PBE+U run on Ca3CuVO6 (space group C2/c) finished: a = 8.983 Å, length of lattice vector b = 9.286 Å, c = 6.517 Å, conventional-cell β = 92.50 °
DFT (LDA) run on TiIrSi2 (space group Pmc2_1) finished: ΔHf = -0.62 eV per atom
DFT (PBEsol) run on KHg (space group P-1), +1.5% (001) biaxial strain finished: longest K bond length in the first coordination shell = 4.307 Å, strain along the (001) plane normal = -1.201 %
DFT (r2SCAN) run on fcc Co finished: bulk modulus = 207 GPa [experimental value: bulk modulus = 182 GPa (300 K)]
HSE06@PBE run on SbTaBr8 (space group P2/m) finished: calculated lowest direct band-gap energy E_dir = 1.223 eV
MACE-MPA-0 (machine-learned potential) run on Hf2Si2SO7 (space group Cm), shear strain of +3.6% between the [100] and [010] directions finished: strain energy per atom = 2.218 meV/atom, tangential stress = 1.573 GPa
DFT (PBEsol) run on NiSi2 (space group Fm-3m), -1% axial strain in the [001] direction finished: N(E) within ~0.2 eV of EF = 0.296 states/eV per atom, average electron speed at the Fermi level = 6.548 10⁵ m/s, strain energy per atom = 0.236 meV/atom, applied uniaxial stress (σ > 0 for tension) = -0.816 GPa
PBE+D3(BJ) run on 1T-IrTe2, (11-20) in-plane biaxial strain of +1.5%, no out-of-plane cell relaxation finished: calculated Eg = 0.00 eV [experimental value: unstrained IrTe2 (C2/m): band gap = 0 eV (a metal, no gap)]
DFT (r2SCAN) run on PtCo3Ge2Si2 (space group Pm), P = 12 GPa finished: a = 5.227 Å, length of lattice vector b = 3.185 Å, c = 5.920 Å, ρ = 9.657 g/cm^3, nearest-neighbor distance averaged over all atoms = 2.282 Å, shortest center-to-vertex distance in the Pt coordination polyhedron = 2.395 Å
revPBE+U run on LaB6 (space group Pm-3m) finished: V/N = 10.4 Å3/atom [experimental value: volume = 10.26 Å³/atom (diffraction)]
MS2 run on Ta2MoC3 (space group P-3m1) finished: N(E) within ~0.2 eV of EF = 0.406 states/eV per atom
PBE+D3(BJ) run on ordered AlSe0.75S0.25 (space group P3m1) finished: C13 = 9.49 GPa, C33 = 36.93 GPa, C44 = 8.46 GPa